Heusler Co2ZrSn: calculated and measured properties

### Net moment
| source | value | notes |
|---|---|---|
| DFT-PBEsol | 0.499 μB/atom | calculated |
| rSCAN | 0.5 μB/atom | calculated |
| DFT (LDA) | 0.444 μB/atom | calculated |
| HSEsol | 0.522 μB/atom | calculated |
| DFT-PBE | 0.5 μB/atom | calculated |
| DFT-r2SCAN | 0.5 μB/atom | calculated |
| r²SCAN+rVV10 | 0.5 μB/atom | calculated |
| WC | 0.497 μB/atom | calculated |
| measured | 0.453 μB | saturation moment per atom, Heusler |

### Volume
| source | value | notes |
|---|---|---|
| vdW-DF-C09 | 15.05 Å³/atom | calculated |
| MACE-MPA-0 (machine-learned potential) | 15.36 Å³/atom | calculated |
| DFT-PBEsol | 14.91 Å³/atom | calculated |
| PET-OMat-S (machine-learned potential) | 15.6 Å³/atom | calculated |
| WC | 14.97 Å³/atom | calculated |
| DFT-PBE | 15.55 Å³/atom | calculated |
| DFT-r2SCAN | 15.34 Å³/atom | calculated |
| measured | 15.13 Å³/atom | diffraction |

### Lattice constant a
| source | value | notes |
|---|---|---|
| DFT-PBEsol | 6.202 Å | calculated |
| measured | 6.249 Å | L2_1 |
| measured | 6.254 Å | Heusler |
| measured | 6.246 Å | polycrystal, powder XRD |